Computed values

r2SCAN+rVV10 gives Rb2ZrClI3Br2 (space group Cm) a calculated band gap of 2.25 eV.
DFT-PBEsol predicts that Li₂MgTiSe₄ (space group P2/m) (in the Li₂MgZrSe₄ lattice) (remark: doubtful: the gap is so narrow that the bands may be crossed or inverted) has a calculated band gap of 0.10 eV.
HSE06+D3(BJ) gives NbSnSSe3 (space group P3m1) a calculated band gap of 0.00 eV.
DFT-r2SCAN predicts that ScAl3N4 (space group Amm2) has a calculated band gap of 3.55 eV.
DFT-r2SCAN predicts that TlNbOBr₄ (space group C2) ([010], [100] shear strain component = +1.8%) has a calculated band gap of 1.31 eV.
DFT-HSE06 predicts that AuBSe2 (space group I-42d) has a calculated band gap of 1.58 eV.
DFT-HSE06 gives RbMgAgTe2 (space group I-4m2) a calculated band gap of 2.30 eV.
SCAN+rVV10 gives IrRh₃ (space group P4/mmm) a calculated band gap of 0.00 eV.
N12-SX predicts that Cs₂MoOBr₅ (space group I4mm) (+3% (001) biaxial strain, out-of-plane dimension fixed) has a calculated band gap of 2.34 eV.
DFT-HSE06 gives Ge₃Bi₂Se₂Te₄ (space group R3m) a calculated band gap of 0.15 eV.
DFT (LDA) predicts that ScAl2B6 (space group P6/mmm) has a calculated band gap of 0.00 eV.
vdW-DF gives KNaNb2O6 (space group Pm) (-2.25% biaxial strain in the (001) plane) a calculated band gap of 1.86 eV.
mBJ gives Mg₂Hg₂TeSe₃ (space group Fmm2) a calculated band gap of 1.43 eV.
DFT-r2SCAN predicts that Ga₃AlP₂As₂ (space group Cm) has a calculated band gap of 1.67 eV.
r2SCAN+SOC gives Ag₅Cu (space group Pmmm) a calculated band gap of 0.00 eV.
DFT-PBEsol gives CaYPt2 (space group P4/mmm) (+1.5% uniaxial strain along [001], other dimensions held) a calculated band gap of 0.00 eV.
r2SCAN+SOC predicts that Tl₂HSBr (space group P4mm) has a calculated band gap of 1.37 eV.
GW (G₀W₀@PBEsol) gives TlCdRhCl₆ (space group P312) (ε_biax = -0.5% in the (101̄0) plane) a calculated band gap of 3.20 eV.
DFT-HSE06 predicts that TaMo₂ (space group Cmcm) has a calculated band gap of 0.00 eV.
DFT-HSE06 predicts that GaAl₂N₃ (space group I4/mmm) (ε_biax = -1.6% in the (001) plane) has a calculated band gap of 4.02 eV. In the lab, GaAl2N3 (alloy, P63mc) shows a band gap of 4.87 eV (film, optical transmittance and reflectance).
DFT-HSE06 gives FeTeSe (space group Pmn2₁) a calculated band gap of 1.34 eV.
B3LYP predicts that HgAl₂Te₄ (space group P4̄2m) has a calculated band gap of 1.89 eV.
HISS predicts that P₂S₃ (diphosphorus trisulfide) (space group P2₁/c) has a calculated band gap of 3.60 eV.
HSEsol+SOC gives Sr₃GeO (space group Imma) a calculated band gap of 0.45 eV.
DFT-HSE06 gives In₂Ga₄N₃Sb₃ (space group P3m1) a calculated band gap of 0.00 eV.
DFT-HSE06 predicts that YZn₂Ga₂ (space group I4/mmm) (pressurized to 3 GPa) has a calculated band gap of 0.00 eV.
BLYP+U gives YRu₂P₂ (space group I4/mmm) a calculated band gap of 0.00 eV.
HISS gives NbWGe₂Si₂ (space group C2/m) a calculated band gap of 0.00 eV.
SCAN0 predicts that SrGa₄O₇ (space group C2/c) (uniaxial strain ∥ [010]: +1.5%, transverse dimensions constant) has a calculated band gap of 5.26 eV.
SCAN predicts that RuPt (space group P4/mmm) ([100], [001] shear strain component = +1.8%) has a calculated band gap of 0.00 eV.
optB88-vdW predicts that Nb₂Mo₃N₅ (space group P6̄m2) has a calculated band gap of 0.00 eV.
DFT-HSE06 gives CoSn2 (space group I4/mcm) (-3% uniaxial strain along [110]) a calculated band gap of 0.00 eV.